Calculated properties

crystal	symmetry	case	theory	remark	result	lab value
InSiTe3	-	Ge substituting for In in a sheet, 1 in 6	sX-LDA	doubtful: the run may have ended in a false, metastable or unconverged electronic or spin state	theoretical widest gap near the Fermi level 0.387 eV; net spin moment of the cell 1 μB; largest spin moment on one atom 0.101 μB	-
trigonal RhRb2F6	P-3m1, no. 164	K substitutional on Rb, 1 in every 6 substituted	HSE06	doubtful	theoretical widest gap near the Fermi level 2.254 eV	-
wurtzite-stannite Cu2HgGeS4	Pmn21	In substituting for Hg, 1 in 4	r²SCAN	-	theoretical widest gap near the Fermi level 0.245 eV; theoretical gap between filled and empty levels 0.000 eV	undoped Cu2HgGeS4 (high-temperature orthorhombic, Pmn21): band gap 1.6 eV
Ra₂IrNiO₆	Fm3̄m	Niᵢ⁰ defect, periodic cell with 30 atoms	HSE06	-	theoretical widest gap near the Fermi level 1.016 eV; theoretical gap between filled and empty levels 1.016 eV; net spin moment of the cell 13 μB; largest spin moment on one atom 1.783 μB	-
Ga₅N₂As₃	C2	V_As⁰ defect (site 1 of 2), periodic cell with 30 atoms	HSE06	-	theoretical widest gap near the Fermi level 0.997 eV; theoretical gap between filled and empty levels 0.000 eV	-
MgZnSn₂As₄	I4̄	Ga_Mg defect, site fraction 1/5	r²SCAN	-	theoretical widest gap near the Fermi level 0.456 eV; theoretical gap between filled and empty levels 0.000 eV	-
M'-YTaO₄	P2/c	Na_Ta defect, 12.5% Na substitution	DD-r2SCANH	doubtful	theoretical widest gap near the Fermi level 3.499 eV	YTaO4 (P2/c): optical gap 5.1 eV (at an unstated temperature, from absorption and luminescence, on a powder)
beta-MgMoO₄	C2/m	Zn_Mg defect (site 2 of 2), site fraction 1/4	SCAN	-	theoretical widest gap near the Fermi level 3.874 eV; theoretical gap between filled and empty levels 3.874 eV	undoped MgMoO4 (C2/m): band gap 4.97 eV (single crystal, optical absorption edge)
Ba2P7Br	P21/m	Se substituting for Br, 1 in 4	r²SCAN	-	theoretical widest gap near the Fermi level 1.552 eV; theoretical gap between filled and empty levels 0.000 eV	-
2H-SnS₂	-	-	HSE06	-	theoretical widest gap near the Fermi level 2.317 eV; theoretical gap between filled and empty levels 2.317 eV	band gap 2.28 eV (single crystal, 300 K, indirect, XPS and IPES)
Cs₃ReO₄	I4̄2m	Rb_Cs defect (site 1 of 2), site fraction 1/12	rSCAN	-	theoretical widest gap near the Fermi level 2.133 eV; theoretical gap between filled and empty levels 2.133 eV	-
Ba3PAs	Cmmm	Ge substituting for As (4-fold site), 1 in 6	r2SCAN+D3(BJ)-ATM	-	theoretical widest gap near the Fermi level 0.348 eV; theoretical gap between filled and empty levels 0.348 eV	-